With DFT (PBEsol), we obtain for Cd2Zn2S3Se in P3m1 a Debye temperature from elastic wave velocities of 252.1 K.

With PET-MAD-S 1.6 (machine-learned potential), we obtain for HfSiO4 in #65 ((100)-plane biaxial strain: -2.4%) a strain energy per atom of 20.96 meV/atom and an average in-plane normal stress (+ tensile, − compressive) of -14.37 GPa.

With DFT (PBEsol), we obtain for La4CuAlO8 in #12 ((010)-plane biaxial strain: -1.2%) an a of 12.34 angstrom, a unit cell dimension b of 5.403 angstrom, a c-axis length of 5.535 angstrom, a ρ of 6.968 g/cm3, a mean nearest-neighbour distance of 2.080 angstrom and a shortest Al–neighbor distance in the first coordination shell of 1.827 angstrom.

With DFT (PBE), we obtain for ordered PbS0.5Te0.5 in #25 ((100) plane strained biaxially by +3%, remaining dimensions unchanged) an electron effective mass m* of 0.15 m₀.

Calculations on a 2D sheet of PbTiCl3I3 (biaxial strain ε_∥ = +1.6%) with HSEsol yield an EA of 4.80 eV.

With PET-OMat-S (machine-learned potential), we obtain for Ga3Al3P4As2 in #25 a Debye temperature from elastic wave velocities of 417.6 K.

When ZrC (Fm-3m) is measured, the C44 is 160 GPa (rock salt (B1)), the Poisson's ratio is 0.196 and the longitudinal speed of sound is 8.24 km/s (298 K). Calculations on rock-salt ZrC with DFT (PBE) yield a C44 of 153.6 GPa, an unscreened plasma energy averaged over polarisation directions of 3.157 eV, a direction-averaged ρλ of 31.58 10⁻¹⁶ Ω m², a Poisson's ratio (Hill) of 0.205, a polycrystalline longitudinal sound velocity of 8.198 km s⁻¹ and a transverse acoustic velocity v_T in polycrystalline form of 4.992 km s⁻¹.

Calculations on Ba2GaTaO6 in #225 with LAK (remark: doubtful: it includes the strain energy of another functional's geometry) yield an E_form of -3.07 eV per atom.

Calculations on TiSnSe4 in #164 ((0001)-plane biaxial strain: +0.5%) with PBE+rVV10L yield a calculated band-gap energy of 0.00 eV.

Calculations on TiMoN2 in Cc (+1.5% biaxial strain in the (100) plane, other dimensions held) with r2SCAN meta-GGA yield a density of states N(E) averaged over approximately E_F ± 0.4 eV of 0.385 states/eV per atom, a strain energy per atom of 10.39 meV/atom and an average in-plane normal stress (+ tensile, − compressive) of 11.24 GPa.

Calculations on L1₁-ordered PtCu with DFT (PBEsol) yield a density of states N(E) averaged over approximately E_F ± 0.2 eV of 0.419 states/eV per atom, a mean magnitude of the group velocity on the Fermi surface of 7.490 10⁵ m/s, an unscreened plasma energy averaged over polarisation directions of 7.080 eV, an in-plane Drude plasma frequency of 7.944 eV, a free-carrier plasma energy in the c direction of 4.917 eV and a direction-averaged ρλ of 7.991 10⁻¹⁶ Ω m².

With DFT (PBE), we obtain for H2CdO2 in #8 (uniaxially strained by +2% along [100]) a calculated direct band gap of 1.741 eV.

Calculations on InAlGa2Se6 in Cm with HSE06@PBE yield a calculated band-gap energy of 1.40 eV.

When As2O3 (P21/c) is measured, the volume is 15.41 Å³/atom (diffraction). Calculations on As2O3 in Pccn with DFT (PBE) yield a cell volume per atom of 17.2 Å³/atom.

Calculations on ordered InP0.25As0.75 in #8 with SevenNet-l3i5 (machine-learned potential) yield a cell volume per atom of 28.8 Å³/atom.

With r2SCAN meta-GGA, we obtain for Pd4Au3Ag2In3 in P-3m1 (at 6 GPa) a ΔV/V of -3.948 %.